Computed values

r2SCAN+D3(BJ)-ATM predicts that trigonal Ba3Zr2SnO9 (P-3m1, trigonal) (remark: doubtful: it includes the strain energy of another functional's geometry) has a formation energy per atom of -3.29 eV per atom. GGA-PBEsol predicts that hexagonal Hf3W3Ge2Si (P-62m, hexagonal) has a formation energy per atom of -0.49 eV per atom. r²SCAN predicts that triclinic Ag2Hg2P2Se7S (P1, triclinic) has a formation energy per atom of -0.20 eV per atom. rMS-RPBEl gives tetragonal VAgGa2 (P4/mmm, tetragonal) a formation energy per atom of -0.14 eV per atom. r²SCAN predicts that tetragonal Lu3O4Br (P4/mmm, tetragonal) has a formation energy per atom of -3.44 eV per atom. DFT-LDA predicts that PbCd3S4 (Cm) has a formation energy per atom of -0.57 eV per atom. SevenNet-0 (machine-learned potential) predicts that monoclinic Bi2GaO4F (C2/m, monoclinic) has a formation energy per atom of -1.57 eV per atom. HSE gives tetragonal Zr5RuAl4 (P4/mmm, tetragonal) (remark: doubtful: it includes the strain energy of another functional's geometry) a formation energy per atom of -0.51 eV per atom. LAK gives rhombohedral NiPtH6 (R-3, rhombohedral) (remark: doubtful: it includes the strain energy of another functional's geometry) a formation energy per atom of 0.05 eV per atom. RPA@r2SCAN predicts that cubic TiNi4Cu (F-43m, cubic) has a formation energy per atom of -0.22 eV per atom. rSCAN predicts that AgAuAl2S4 (I-4) has a formation energy per atom of -0.83 eV per atom. PET-OMat-S (machine-learned potential) gives orthorhombic Ti5In3 (Cmmm, orthorhombic) a formation energy per atom of -0.12 eV per atom. r2SCAN+rVV10 gives hexagonal NbTiGe (P-62m, hexagonal) (remark: doubtful: it includes the strain energy of another functional's geometry) a formation energy per atom of -0.65 eV per atom. r²SCAN predicts that β-NaS (P63/mmc) has a formation energy per atom of -1.03 eV per atom. Experiment gives it a formation enthalpy of -398 kJ/mol for Na2S2, or -1.03 eV/atom (powder, 298.15 K, experimental value quoted from the National Bureau of Standards tables). GGA-PBEsol gives HfZr2TiO8 (Cmm2) a formation energy per atom of -3.40 eV per atom. mBEEF predicts that Hg2GeSiBi4 (I-4) has a formation energy per atom of 0.18 eV per atom. DFT-LDA gives rhombohedral K4STe (R-3m, rhombohedral) (remark: doubtful: it includes the strain energy of another functional's geometry) a formation energy per atom of -1.08 eV per atom. r²SCAN gives AgMgRhH6 (F-43m) a formation energy per atom of -0.15 eV per atom. revTPSS gives rhombohedral InAl4N2As3 (R3m, rhombohedral) (remark: doubtful: it includes the strain energy of another functional's geometry) a formation energy per atom of -0.25 eV per atom. r2SCAN+rVV10 predicts that monoclinic Pt3S4Se2 (C2/m, monoclinic) (remark: doubtful: it includes the strain energy of another functional's geometry) has a formation energy per atom of -0.49 eV per atom. GGA-PBEsol gives orthorhombic BaGa2Al4 (Cmmm, orthorhombic) a formation energy per atom of -0.25 eV per atom. HSE predicts that monoclinic Ca4Rh2NiPdZn2 (Cm, monoclinic) has a formation energy per atom of -0.52 eV per atom. GGA-PBEsol predicts that Sr3CaMg6Ga2 (R3m) has a formation energy per atom of -0.19 eV per atom. MACE-MPA-0 (machine-learned potential) gives AgCu3Al4 (Cmmm) a formation energy per atom of -0.12 eV per atom.